Simulation summary

Formula & Symmetry & Case & Method & Result & measured \\
\hline
Sr$_2$Ti$_3$O$_8$ & No. 12 & - & hybrid DFT (HSE06) & calculated density 4.301 g/cm³; mean nearest-neighbour (NN) spacing 2.002 Å; unit-cell parameter a 11.73 Å; lattice parameter b 6.127 Å; lattice parameter c 5.111 Å; β (conventional cell) 110.1 degrees & - \\
Mg2CdBr6 & C2/m & - & HSE06+D3 & calculated density 4.162 g/cm³; mean nearest-neighbour (NN) spacing 2.684 Å; unit-cell parameter a 17.12 Å; lattice parameter b 3.892 Å; lattice parameter c 7.905 Å; β (conventional cell) 104.1 degrees & - \\
Ti4Ge2SnPb & P2/m & - & DFT (r2SCAN) & calculated density 7.017 g/cm³; mean nearest-neighbour (NN) spacing 2.625 Å; unit-cell parameter a 6.256 Å; lattice parameter b 3.610 Å; lattice parameter c 7.249 Å; β (conventional cell) 106.7 degrees & - \\
mercury indium sulfide & No. 82 & - & DFT (PBEsol) & calculated density 5.246 g/cm³; mean nearest-neighbour (NN) spacing 2.486 Å; unit-cell parameter a 5.647 Å; lattice parameter c 11.09 Å; average nearest-neighbor distance at the 3-coordinate S site 2.502 Å & HgIn2S4 (spinel, Fd-3m): density = 5.79 g/cm³ (directly measured density) \\
Ru$_2$Co$_2$Ni$_3$ & No. 65 & - & DFT (r2SCAN) & calculated density 9.943 g/cm³; mean nearest-neighbour (NN) spacing 2.406 Å; unit-cell parameter a 3.857 Å; lattice parameter b 17.21 Å; lattice parameter c 2.495 Å; average nearest-neighbor distance at the 12-coordinate Ru site 2.592 Å & - \\
Hf$_4$BP$_3$ & No. 221 & - & DFT (r2SCAN) & calculated density 10.05 g/cm³; mean nearest-neighbour (NN) spacing 2.566 Å; unit-cell parameter a 5.131 Å; average nearest-neighbor distance at the 6-coordinate P site 2.566 Å & - \\
L21 TaCo$_2$Al & - & under biaxial strain of -0.5% in the (001) plane & DFT (PBEsol) & calculated density 10.59 g/cm³; mean nearest-neighbour (NN) spacing 2.551 Å; minimum distance from Co to its nearest neighbors 2.551 Å; maximum first-shell bond length around cobalt 2.551 Å; out-of-plane strain normal to (001) 0.527 % & - \\
KIn3Sb2Te2 & P-4m2 & - & DFT (PBEsol) & calculated density 4.703 g/cm³; mean nearest-neighbour (NN) spacing 2.888 Å; unit-cell parameter a 4.593 Å; lattice parameter c 14.77 Å; average nearest-neighbor distance at the 4-coordinate K site 3.386 Å & - \\
magnesium indium telluride & No. 40 & - & DFT (r2SCAN) & calculated density 5.006 g/cm³; mean nearest-neighbour (NN) spacing 2.791 Å; unit-cell parameter a 8.985 Å; lattice parameter b 8.961 Å; lattice parameter c 12.60 Å; average nearest-neighbor distance at the 4-coordinate In site 2.828 Å & MgIn2Te4 (β-Cu2HgI4 type, I-42m): density = 5.39 g/cm³ \\
Cd$_2$Mg$_4$Se$_3$S$_3$ & No. 1 & - & DFT (r2SCAN) & calculated density 3.604 g/cm³; mean nearest-neighbour (NN) spacing 2.497 Å; unit-cell parameter a 7.165 Å; lattice parameter b 7.175 Å; lattice parameter c 7.184 Å; average nearest-neighbor distance at the 4-coordinate Mg site 2.503 Å & - \\
AuPd$_4$In & No. 65 & - & DFT (r2SCAN) & calculated density 12.70 g/cm³; mean nearest-neighbour (NN) spacing 2.778 Å; unit-cell parameter a 4.173 Å; lattice parameter b 11.13 Å; lattice parameter c 4.153 Å; average nearest-neighbor distance at the 12-coordinate Pd site 2.838 Å & - \\
Al$_7$Bi$_3$As$_2$Sb$_2$ & No. 160 & - & DFT (r2SCAN) & calculated density 5.017 g/cm³; mean nearest-neighbour (NN) spacing 2.603 Å; unit-cell parameter a 4.321 Å; lattice parameter c 74.25 Å; average nearest-neighbor distance at the 4-coordinate Al site 2.650 Å & - \\
Pb$_2$Ge$_3$ & No. 160 & - & DFT (r2SCAN) & calculated density 6.992 g/cm³; mean nearest-neighbour (NN) spacing 2.613 Å; unit-cell parameter a 4.384 Å; lattice parameter c 54.13 Å; average nearest-neighbor distance at the 4-coordinate Pb site 2.753 Å & - \\
InGaAs2 & R-3m & - & DFT (r2SCAN) & calculated density 6.631 g/cm³; mean nearest-neighbour (NN) spacing 2.717 Å & - \\
americium dioxide & No. 136 & - & DFT (PBEsol) & calculated density 10.42 g/cm³; mean nearest-neighbour (NN) spacing 2.173 Å; unit-cell parameter a 4.991 Å; lattice parameter c 3.521 Å; min. NN distance for Am 2.173 Å & AmO2 (cubic, Fm-3m): density = 11.68 g/cm³ (298 K) \\
zirconium ditelluride & No. 186 & - & r2SCAN+D3(BJ) & calculated density 6.090 g/cm³; mean nearest-neighbour (NN) spacing 2.902 Å; unit-cell parameter a 3.984 Å; lattice parameter c 13.74 Å; average nearest-neighbor distance at the 3-coordinate Te site 2.903 Å & ZrTe2 (P-3m1): density = 6.38 g/cm³ \\
HfRu$_2$TiN$_2$ & No. 6 & - & DFT (r2SCAN) & calculated density 10.18 g/cm³; mean nearest-neighbour (NN) spacing 2.077 Å; unit-cell parameter a 4.877 Å; lattice parameter b 3.071 Å; lattice parameter c 4.980 Å; β (conventional cell) 93.00 degrees & - \\
CsRbCdFeH$_6$ & No. 156 & - & hybrid DFT (HSE06) & calculated density 3.933 g/cm³; mean nearest-neighbour (NN) spacing 1.944 Å; unit-cell parameter a 6.198 Å; lattice parameter c 4.984 Å; average nearest-neighbor distance at the 6-coordinate Cd site 2.129 Å & - \\
NbVS5 & P4/nmm & - & DFT (r2SCAN) & calculated density 2.877 g/cm³; mean nearest-neighbour (NN) spacing 2.146 Å; unit-cell parameter a 8.203 Å; lattice parameter c 5.217 Å; mean first-shell distance at the S site 2.143 Å & - \\
Zr3TiSe8 & P-43m & - & hybrid DFT (HSE06) & calculated density 5.708 g/cm³; mean nearest-neighbour (NN) spacing 2.600 Å; unit-cell parameter a 6.521 Å; mean first-shell distance at the Se site 2.639 Å & - \\
YGaN$_2$ & No. 12 & - & DFT (r2SCAN) & calculated density 6.218 g/cm³; mean nearest-neighbour (NN) spacing 2.070 Å; unit-cell parameter a 5.499 Å; lattice parameter b 10.29 Å; lattice parameter c 5.431 Å; β (conventional cell) 103.4 degrees & - \\
CsMg2Sn2As3 & Pmmm & - & DFT (r2SCAN) & calculated density 4.481 g/cm³; mean nearest-neighbour (NN) spacing 2.898 Å; unit-cell parameter a 4.531 Å; lattice parameter b 4.782 Å; lattice parameter c 11.01 Å; average nearest-neighbor distance at the 4-coordinate Sn site 2.841 Å & - \\
Cu$_3$HgTe$_4$ & No. 215 & - & DFT (r2SCAN) & calculated density 7.648 g/cm³; mean nearest-neighbour (NN) spacing 2.662 Å; unit-cell parameter a 5.807 Å; average nearest-neighbor distance at the 10-coordinate Hg site 2.875 Å & - \\
CuHg$_2$GaSe$_4$ & No. 8 & - & DFT (r2SCAN) & calculated density 6.917 g/cm³; mean nearest-neighbour (NN) spacing 2.473 Å; unit-cell parameter a 15.47 Å; lattice parameter b 4.131 Å; lattice parameter c 7.140 Å; β (conventional cell) 116.5 degrees & - \\
EuPd$_3$B & No. 221 & - & DFT (PBEsol) & calculated density 10.10 g/cm³; mean nearest-neighbour (NN) spacing 2.326 Å; unit-cell parameter a 4.295 Å; average nearest-neighbor distance at the 12-coordinate Eu site 3.037 Å & a = 4.196 Å (diffraction) \\
Ti2Zr2O & P4/mmm & - & DFT (r2SCAN) & calculated density 5.853 g/cm³; mean nearest-neighbour (NN) spacing 2.330 Å; unit-cell parameter a 4.520 Å; lattice parameter c 4.084 Å; mean first-shell distance at the Ti site 2.946 Å & - \\
AgHf2N3 & P-3m1 & - & DFT (PBEsol) & calculated density 11.18 g/cm³; mean nearest-neighbour (NN) spacing 2.216 Å; unit-cell parameter a 3.261 Å; lattice parameter c 8.180 Å; average nearest-neighbor distance at the 6-coordinate Ag site 2.584 Å & - \\
Ir$_8$Cu & No. 139 & - & DFT (r2SCAN) & calculated density 21.07 g/cm³; mean nearest-neighbour (NN) spacing 2.675 Å; unit-cell parameter a 8.116 Å; lattice parameter c 3.832 Å; average nearest-neighbor distance at the 12-coordinate Ir site 2.705 Å & - \\
Ti$_3$VMo$_4$Pd$_4$ & No. 2 & - & DFT (r2SCAN) & calculated density 9.113 g/cm³; mean nearest-neighbour (NN) spacing 2.618 Å; unit-cell parameter a 6.301 Å; lattice parameter b 6.301 Å; lattice parameter c 9.739 Å & - \\
PuIn$_3$ & No. 221 & - & DFT (PBEsol) & calculated density 10.26 g/cm³; mean nearest-neighbour (NN) spacing 3.230 Å; unit-cell parameter a 4.568 Å; average nearest-neighbor distance at the 12-coordinate In site 3.230 Å & density = 9.9 g/cm³ (partially ordered AuCu3 type, X-ray), a = 4.607 Å (partially ordered AuCu3 type) \\
Cu$_3$In$_2$ & No. 164 & - & DFT (r2SCAN) & calculated density 8.378 g/cm³; mean nearest-neighbour (NN) spacing 2.564 Å; unit-cell parameter a 4.234 Å; lattice parameter c 5.364 Å; mean first-shell distance at the Cu site 2.664 Å & - \\
Au$_3$Sn & No. 225 & - & DFT (PBEsol) & calculated density 15.74 g/cm³; mean nearest-neighbour (NN) spacing 2.897 Å; unit-cell parameter a 6.690 Å; average nearest-neighbor distance at the 8-coordinate Au site 2.897 Å & - \\